## orthorhombic In$_{2}$Au$_{4}$SbBi (Fmmm, #69)
hybrid DFT (HSE06) results
remark: doubtful: it includes the strain energy of another functional's geometry
formation energy: -0.1 eV/atom

## Pb4Sn2STe5 (P3m1)
DFT (PBEsol) results
minimum optical phonon frequency ω$_{min}$ at the Γ point (imaginary modes negative): 21.03 cm-1

## orthorhombic SbInO$_{3}$ (Pnma, #62)
SevenNet-l3i5 (machine-learned potential) results
shear modulus (VRH average): 46.01 GPa
isotropic Young's modulus in the Voigt–Reuss–Hill (VRH) scheme: 121.2 GPa
Poisson's ratio (Voigt–Reuss–Hill average): 0.317
polycrystalline P-wave velocity: 5.024 km s⁻¹
transverse sound velocity v$_{t}$ of the polycrystalline aggregate: 2.603 km s⁻¹
Debye characteristic temperature from elastic data: 360.6 K

## tetragonal ordered Mg$_{4}$Ag$_{3}$Al$_{0.5}$In$_{0.5}$ (I4/mmm, #139)
hybrid DFT (HSE06) results
formation energy: -0.2 eV/atom

## cubic Mn$_{8}$V$_{3}$CrIr$_{4}$ (Pm$\bar{3}$m, #221), lattice fixed to that of Ti$_{8}$V$_{3}$CrIr$_{4}$
DFT (PBEsol) results
remark: doubtful
density of electronic states g(E) within roughly 0.4 eV on either side of the Fermi level: 0.688 states/eV per atom
spin polarisation in the vicinity of the Fermi level: 44.58 %
largest atomic spin magnetic moment: 3.093 μB

## monoclinic Ca$_{2}$ZnIn$_{2}$ (C2/m, #12)
hybrid DFT (HSE06) results
density of electronic states g(E) within roughly 0.2 eV on either side of the Fermi level: 0.440 states/eV per atom

## MnPt4Pd3 (I4/mmm)
DFT (PBEsol) results
net magnetic moment μ: 0.6 μB per atom

## tetragonal BaMgAl$_{3}$ (I$\bar{4}$m2, #119)
DFT (PBEsol) results
density of electronic states g(E) within roughly 0.2 eV on either side of the Fermi level: 0.355 states/eV per atom
shear modulus (VRH average): 34.51 GPa
isotropic Young's modulus in the Voigt–Reuss–Hill (VRH) scheme: 83.70 GPa
C11: 80.48 GPa
C12: 29.33 GPa
C13: 32.70 GPa

## rhombohedral Hf$_{3}$V$_{2}$C$_{4}$N (R3m, #160)
DFT (PBEsol) results
cell volume per atom: 11 Å³/atom

## tetragonal Ti$_{3}$MoRu$_{3}$Co (P4mm, #99), under biaxial strain of +3% in the (100) plane
DFT (PBEsol) results
lattice constant c: 12.61 Å
ρ: 8.689 g/cm³
mean nearest-neighbour distance: 2.632 Å
minimum first-shell coordination distance d$_{min}$ of Ru: 2.641 Å
maximum distance from Ru to its first-shell neighbors: 3.339 Å
relative change in the (100) interplanar spacing: -2.223 %

## Cd5SnS5Se (Cm)
GLLB-SC results
remark: doubtful
harmonic mean of the directional hole effective masses: 1.760 m_e

## monoclinic RbGdSeS (P2/m, #10)
DFT (r2SCAN) results
net magnetic moment μ: 1.8 μB per atom

## orthorhombic Co$_{3}$AgCu$_{4}$ (Pmm2, #25), lattice fixed to that of Pt$_{3}$AgCu$_{4}$
DFT (PBEsol) results
net magnetic moment μ: 0.6 μB per atom

## BaCu3O4 (Cmmm), -2.25% uniaxial strain along [100]
DFT (r2SCAN) results
remark: doubtful: the cells may be in different spin or electronic states, so their differences needn't come from the stated change
cell volume per atom: 15 Å³/atom
measured: unstrained BaCu3O4 (Cmmm): volume 14.97 Å³/atom (diffraction)

## B2 PdAl (Pm$\bar{3}$m, #221), under biaxial strain of +0.8% in the (001) plane
GW (G0W0@PBEsol) results
density of electronic states g(E) within roughly 0.2 eV on either side of the Fermi level: 0.318 states/eV per atom
Fermi velocity averaged over the Fermi surface: 10.32 10⁵ m/s

## triclinic C$_{10}$H$_{22}$ (P$\bar{1}$, #2), P = 1.5 GPa
HSE06+D3 results
calculated minimum direct energy gap: 8.341 eV

## Ge2C3 (R3m), at 2 GPa
GFN1-xTB (tight binding) results
cell volume per atom: 11 Å³/atom

## hcp Mn, at 10 GPa, starting from hcp
DFT (PBEsol) results
ρ: 9.117 g/cm³
mean nearest-neighbour distance: 2.410 Å
shortest Mn nearest-neighbor distance: 2.410 Å
measured: Mn (phase not stated) at ambient pressure: density 7.3 g/cm³ (one of several solid forms)

## rhombohedral COS (R3m, #160)
DD-r2SCANH results
calculated minimum direct energy gap: 8.830 eV

## La3Rh4Ge4 (Immm), +1.5% biaxial strain in the (001) plane
DFT (r2SCAN) results
maximum distance from Ge to its first-shell neighbors: 2.507 Å
relative change in the (001) interplanar spacing: -1.419 %

## tetragonal ordered Hf$_{0.5}$Ti$_{2.5}$Sn$_{2}$ (P4/m, #83), under biaxial strain of +1.5% in the (001) plane
DFT (r2SCAN) results
relative change in the (001) interplanar spacing: -1.438 %

## monoclinic C$_{2}$Sb$_{2}$O$_{6}$S$_{2}$ (C2/c, #15), P = 6 GPa
HSE06+D3(BJ) results
remark: without LO-TO splitting
highest optical phonon frequency at Γ: 1675 cm-1

## rhombohedral Li$_{7}$TaO$_{6}$ (R3, #146), under biaxial strain of -0.5% in the (10$\bar{1}$0) plane
DFT-LDA results
remark: doubtful: the differences between the cells may be largely numerical noise or rounding
harmonic mean of the directional hole effective masses: 1.164 m_e

## orthorhombic SrAg$_{2}$AlSe$_{4}$ (I222, #23)
DFT (r2SCAN) results
formation energy: -1.0 eV/atom